In5P3As2 in #8, [001] axis strained uniaxially by -0.5% by r²SCAN => maximum distance from As to its first-shell neighbors 2.633 Å, average lateral strain 0.114 %
In6NP3Sb2 in P3m1, -0.8% uniaxial strain along [1-100] by PET-OMat-S (machine-learned potential) => energy relative to the unstrained structure 0.283 meV per atom, axial stress under uniaxial loading (tensile positive) -0.412 GPa
Sn3S4Se2 in Cm, -2.25% biaxial strain in the (001) plane by r2SCAN+D3(BJ) => volume 23.4 A^3/atom
Ti4WC5 in #166 by r²SCAN => N(E) within ~0.2 eV of EF 0.212 states/eV per atom
FeMo4S8 in #216, in the V4FeS8 lattice by GGA-PBEsol => mean nearest-neighbour distance 2.273 Å, average Mo-site bond length (6 nearest neighbors) 2.417 Å
Li2HN in R3m by r2SCAN+rVV10 (remark: doubtful: it includes the strain energy of another functional's geometry) => formation enthalpy -0.54 eV per atom [experiment: Li2HN (cubic): formation enthalpy = -221 kJ/mol (298 K)]
NbScO4 in #115 by GGA-PBEsol (remark: doubtful) => electron band mass 0.60 mₑ
B3 MgTe by SCAN => volume 33.6 A^3/atom [experiment: MgTe (P63mc): volume = 33.00 Å³/atom (diffraction)]
Cu3NiPt in #160 by EAM (force field) => volume 12.1 A^3/atom
SrGa2TiO6 in R32 by SevenNet-l3i5 (machine-learned potential) => volume 11.3 A^3/atom
NiPtSi2 in #31, at 9 GPa by GGA-PBE => volume 13.3 A^3/atom
ReMoS4 in #164 by PBE+D3(BJ) => mass density 6.695 g/cc, mean nearest-neighbour distance 2.395 Å, lattice parameter a 3.138 Å, cell parameter along the c axis 23.87 Å, average S-site bond length (3 nearest neighbors) 2.398 Å